First-principles data

In the lab, undoped ZnSiAs2 (I-42d) shows a band gap of 1.7 eV. When Pb_{Zn} in chalcopyrite zinc silicon diarsenide in I-42d, #122 (1/10 substitution) is calculated with revTPSS, the calculated widest gap near the Fermi level is 0.540 eV and the calculated gap between filled and empty levels is 0.373 eV.

When V_{La}^0 in La3TlC in Pm-3m, #221 (supercell size: 35 atoms) is calculated with HSEsol, the density of states within about 0.4 eV of the Fermi level is 0.565 states/eV per atom.

When a (100)-oriented Mg2IrSi2 surface in P4/mbm, #127 (film 12.4 angstroms in thickness) is calculated with GGA-PBEsol, the surface energy is 1.74 J/m2.

We ran DFT-LDA on a (110)-oriented Cd2ZnSSe2 surface in Cmc21, #36 (film 18.6 angstroms in thickness) (remark: doubtful: it includes the strain energy of another functional's geometry) and found that its surface energy is 0.94 J/m2.

We ran GGA-PBEsol on Pd_{Au} in AuAg2Sn in I-4m2, #119 (1/8 substitution) and found that its substitution energy is -0.65 eV.

When Cl_{Te} (6-fold site) in Nb3Te4 in P63/m, #176 (1/16 substitution) is calculated with MS0 (remark: doubtful: it includes the strain energy of another functional's geometry), the substitution energy is 0.10 eV.

We ran GGA-PBEsol on CoCuSnBi in P3m1, #156 and found that its elastic Debye temperature is 266.9 K.

We ran GGA-PBEsol on a (100)-oriented Ca4Pd2N surface in I4/mmm, #139 (film 4.7 angstroms in thickness) and found that its surface energy is 0.64 J/m2.

We ran HSE on As_{P} (site 1 of 2) in Y5HfP6 in C2/m, #12 (1/18 substitution) (remark: doubtful: it includes the strain energy of another functional's geometry) and found that its substitution energy is 0.21 eV.

When the (101) surface of Hf5Te4 in I4/m (7.0 Å film) is calculated with GGA-PBEsol, the surface energy is 1.27 J/m2.

We ran BLYP on Sn substituting for As in NaNiAsO4 in R-3 (1 in 6) and found that its net spin moment of the cell is 11 μB and its largest spin moment on one atom is 1.560 μB.

We ran OFR2 on SrCaY4O8 in F-43m, #216 and found that its volume is 16.0 Å³/atom.

When a neutral Se vacancy (site 1 of 5) in ZrPt3Se5Te3 in P3m1 (36-atom cell, from the pure elements) is calculated with optB88-vdW (remark: doubtful: it includes the strain energy of another functional's geometry), the defect formation energy is 1.92 eV.

When Lu_{La} (site 4 of 4) in Ba3La4O9 in R3, #146 (1/8 substitution) is calculated with r²SCAN, the substitution energy is -0.96 eV.

We ran GGA-PBEsol on a (11-20)-oriented InB2P2As surface in P3m1, #156 (film 3.5 angstroms in thickness) and found that its surface energy is 0.48 J/m2.

When Cd3Zn3S4Se2 in Cm, #8 is calculated with r²SCAN, the mean electron mass is 0.15 m_e.